Simulation summary

TaC (tantalum carbide), (001) surface slab, approximately 11 Å thick, with Zr on the outermost Ta sites by BLYP -> workfunction 2.72 eV
galena (PbS) (Fm-3m) by LDA -> average volume per atom 24.8 Å^3/atom; vs experiment: volume 25.91 Å³/atom (150 K, diffraction)
BiSbTe3 (R3m, #160), 2D form, 3 layers thick by HSE06@PBE (remark: doubtful) -> ionization potential 4.85 eV
Ga3PAsSb (P3m1, #156) by PET-OMat-S (machine-learned potential) -> elastic constant C44 31.38 GPa, Poisson's ratio (Hill) 0.242, calculated Vickers hardness (empirical relation) 5.160 GPa, polycrystalline longitudinal sound velocity 4.542 km/s, polycrystalline shear wave velocity 2.648 km/s, Debye temperature ΘD from the average sound velocity 299.9 K
Zn2SnSiO6 (P21/c, #14), substitutional Al on the Si site, 1 out of 4 by MACE-MPA-0 (machine-learned potential) -> energy of substitution -0.20 eV
CsCl-type CsH (Pm-3m), (110) surface, 21.8 Å film by r²SCAN -> ionization potential 3.00 eV
ordered NiGe0.5Si0.5(100) slab (Pmn21, #31), 10.2-Å-thick slab by MACE-MPA-0 (machine-learned potential) -> surface energy γ 1.58 J m⁻²
EuO (Fm-3m) by MACE-MPA-0 (machine-learned potential) -> average volume per atom 16.4 Å^3/atom; vs experiment: volume 17.01 Å³/atom (diffraction)
RbPb2AsBr2 (P-6m2, #187) by r²SCAN -> unit-cell edge length a 4.335 Å, length of lattice vector c 12.44 Å, density 6.026 g/cm^3, mean distance to the closest neighbouring atom 3.200 Å, shortest nearest-neighbor distance 3.032 Å
zinc-blende Si0.5Ge0.5(110) slab, H-capped slab of thickness 7.9 Å by r²SCAN -> calculated bandgap energy 1.48 eV; vs experiment: Si0.5Ge0.5 (alloy, amorphous): optical gap 1.43 eV (film, hydrogenated a-Si,Ge:H, about 50 at.% Ge, magnetron sputtered, Tauc plot)
magnesium mercury sulfide (MgHg2S3) (P3m1, #156) by WC (remark: doubtful: it includes the strain energy of another functional's geometry) -> E_f -0.61 eV/atom
θ-tantalum nitride (P-6m2, #187), substitutional S on the N site, 1 out of 18 by PBE -> mean density of states in a window of roughly ±0.4 eV centred on EF 0.082 states/eV per atom
PdNiGeSi (P21, #4) by r²SCAN -> unit-cell edge length a 4.563 Å, lattice constant b 4.379 Å, length of lattice vector c 5.690 Å, density 7.773 g/cm^3, mean distance to the closest neighbouring atom 2.375 Å, lattice parameter β (conventional cell) 92.55 deg
Sn3Si2CGe4 (Imm2, #44) by r²SCAN (remark: doubtful: it includes the strain energy of another functional's geometry) -> alloy formation enthalpy from the Imm2 parent compounds Si5CGe4 and Sn5CGe4 -22.07 meV per atom
BiSbSTe2 (R3m, #160) by r2SCAN+rVV10 -> E_f -0.28 eV/atom
Cd2SSe (P4/nmm), (100) surface, 10.0 Å film by PBEsol -> workfunction 4.63 eV
Mo3FeAl2 (P4mm) by PBEsol -> net spin moment 0.11 μ_B/atom
GaAl3PSb3 (Cm, #8) by PBEsol -> lowest optical phonon frequency at Γ (imaginary shown as negative) 46.21 cm⁻¹
MoN (molybdenum mononitride) (P63/mmc, #194), substitutional S on the N site, 1 out of 16 by r²SCAN -> energy of substitution 1.99 eV
CdI2-type magnesium bromide (P-3m1, #164), substitutional S on the Br site, doped at 1 in 18, biaxially strained by -0.5% in the (0001) plane by PET-OMat-S+D3(BJ) (machine-learned potential) -> energy of substitution 2.34 eV
AlIn3Ga2P2Sb4 (C2) by r²SCAN (remark: doubtful: the gap is so narrow that the bands may be inverted) -> me* 0.04 m₀
In2GaAlSb2As2 (Pmm2) by LDA -> density 5.380 g/cm^3, mean distance to the closest neighbouring atom 2.558 Å, unit-cell edge length a 4.257 Å, lattice constant b 8.609 Å, length of lattice vector c 6.061 Å, mean Sb–neighbor distance (4 nearest neighbors) 2.688 Å
R-manganese dioxide(100) slab, 4.5-Å-thick slab by MACE-MPA-0 (machine-learned potential) (remark: not the ground state) -> surface energy γ 0.90 J m⁻²
K2AlBZrO6 (R3m) by r²SCAN (remark: doubtful: it includes the strain energy of another functional's geometry) -> alloy formation enthalpy from the R-3m parent compounds K2B2ZrO6 and K2Al2ZrO6 29.24 meV per atom